Calculated properties

Ga2AlAs2Sb (P3m1, no. 156) / r²SCAN+rVV10 / C44: 34.08 GPa / Poisson's ratio from the Hill-averaged bulk and shear moduli: 0.256 / empirically predicted hardness H_V: 5.920 GPa / speed of sound (longitudinal, polycrystalline): 4.917 km s⁻¹ / polycrystalline transverse sound velocity: 2.818 km s⁻¹ / elastic Debye temperature θ_D: 320.7 K
zinc-blende GaSb (F-43m), on the lattice of AlSb / GGA-PBE / bulk modulus: 45 GPa; vs lab value: unstrained GaSb (F-43m): bulk modulus = 56.4 GPa (at 298 K, from ultrasonic wave velocities)
Co2PI (P-6m2, no. 187) / HSEsol / calculated band gap E_g: 0.00 eV
rock-salt scandium phosphide (Fm-3m, no. 225) / GGA-PBEsol / volume: 18.1 Å3/atom; vs lab value: volume = 18.74 Å³/atom (diffraction)
In3AlP4 (P-4m2, no. 115) / GW (G₀W₀@PBEsol) / calculated band gap E_g: 1.71 eV; vs lab value: In3AlP4 (alloy, P63mc): band gap = 2.05 eV (nanostructure, 300 K, cathodoluminescence)
Sb2Se2Te, 2D sheet, ε_yy = +2.25%, other strain components zero, y in-plane and ⊥ shortest lattice vector / r²SCAN+D4 / CBM depth below vacuum: 4.84 eV
TiRu (P-6m2, no. 187) / GGA-PBEsol / near-Fermi-level density of states (DOS, window half-width ≈ 0.2 eV): 0.973 states/eV per atom / avg. Fermi velocity v_F: 3.810 10⁵ m/s
Ga3PAs2 (P3m1, no. 156) / r²SCANh / calculated direct band gap: 1.858 eV
TiHfS4 (Cmmm, no. 65) / PET-OMAD-S (machine-learned potential) (remark: without LO-TO splitting) / highest phonon wavenumber at q = 0 (without LO–TO splitting): 408 cm^-1
Pt4GeSi3 (R3, no. 146), at the lattice parameters of Co4GeSi3 / GGA-PBEsol / lowest zone-center optical phonon frequency (negative if imaginary): 78.03 cm^-1
Ni4GeSi3 (Amm2), -0.75% biaxial strain in the (001) plane / LDA / volume: 11.2 Å3/atom
HfTiSi2 (P2_1/m, no. 11) / GGA-PBEsol / volume: 15.7 Å3/atom
ZrSSe (P3m1) / rSCAN / calculated direct band gap: 1.488 eV
YNbO4 (yttrium niobate) (Cmmm, no. 65), P = 4.5 GPa / LDA / volume: 12.5 Å3/atom; vs lab value: YNbO4 (C2/c) at ambient pressure: volume = 12.22 Å³/atom (diffraction)
Mg2Cu (Fddd, no. 70), -1% uniaxial deformation along [010] / EAM (force field) (remark: doubtful: it relaxed to a cell whose proportions differ from the given one's by over 8%) / volume: 19.5 Å3/atom; vs lab value: unstrained Mg2Cu (Fddd): volume = 18.22 Å³/atom (diffraction)
CdMnS2 (Cm, no. 8), -1.6% uniaxial deformation along [010] / PET-OMat-S (machine-learned potential) / volume: 24.0 Å3/atom
Ga2B2N3P (Pmm2), at 2 GPa / LDA / CBM effective mass: 0.39 m₀
AlTiGeN (P-6m2, no. 187), P = 6 GPa / r²SCAN / near-Fermi-level density of states (DOS, window half-width ≈ 0.2 eV): 0.262 states/eV per atom
Pt10HgPbSi2 (Pmmm) / GGA-PBEsol / ΔE_f: -0.35 eV per atom
GeBi2Sb2S7 (P3m1, no. 156) / rVV10 / D_calc: 5.274 g/cc / mean distance to the closest neighbouring atom: 2.764 Å / lattice parameter a: 4.007 Å / lattice constant c: 21.70 Å / S-site bond distance averaged over the first neighbor shell: 2.844 Å
Sn3SiGe4 (P3m1, no. 156), (0001) biaxial strain, ε = +0.5% / GGA-PBE / near-Fermi-level density of states (DOS, window half-width ≈ 0.2 eV): 0.079 states/eV per atom / strain energy: 0.429 meV per atom / average in-plane normal stress (+ tensile, − compressive): 0.595 GPa
Cd4Al6O12S (I-43m, no. 217), -3% uniaxial deformation along [111] / GGA-PBE / lattice parameter a: 8.914 Å / D_calc: 3.923 g/cc / mean distance to the closest neighbouring atom: 1.880 Å / distance from oxygen to the closest atom in its first coordination shell: 1.762 Å / maximum distance from O to its first-shell neighbors: 1.774 Å / mean strain normal to the load axis: 0.980 %; vs lab value: unstrained Cd4Al6O12S (I-43m): a = 8.82 Å (powder)
YScAlN3 (P3m1, no. 156), +2.4% uniaxial deformation along [1-100] / HSE / calculated band gap E_g: 1.29 eV
Cs2SnBrClI4 (I4mm), +3% biaxial strain in the (001) plane, other dimensions held / r²SCAN / CBM effective mass: 0.41 m₀
Ca2Bi2Se5 (P-3m1) / LDA / hole effective mass m_h* harmonically averaged over directions: 0.243 m₀
CdZnSe2 (P-4m2) / SevenNet-l3i5+D3(BJ) (machine-learned potential) / bulk modulus: 55 GPa
ZnCdGa4Se8 (C2) / GGA-PBEsol / average distance from the Ga site to its 4 nearest neighbors: 2.432 Å
Fe14CoNi (Cmmm, no. 65) / EAM (force field) / bulk modulus: 170 GPa
1T-manganese ditelluride / LDA / net magnetization: 0.73 Bohr magnetons per atom
HfZrO4 (HZO) (P-4m2, no. 115) / GGA-PBEsol / volume: 11.0 Å3/atom
Li2AlGa2As (P3m1, no. 156) / r²SCAN / near-Fermi-level density of states (DOS, window half-width ≈ 0.2 eV): 0.177 states/eV per atom
LaRe3Si2 (P6/mmm, no. 191), (0001) biaxial strain, ε = +1% / GGA-PBEsol / volume: 17.3 Å3/atom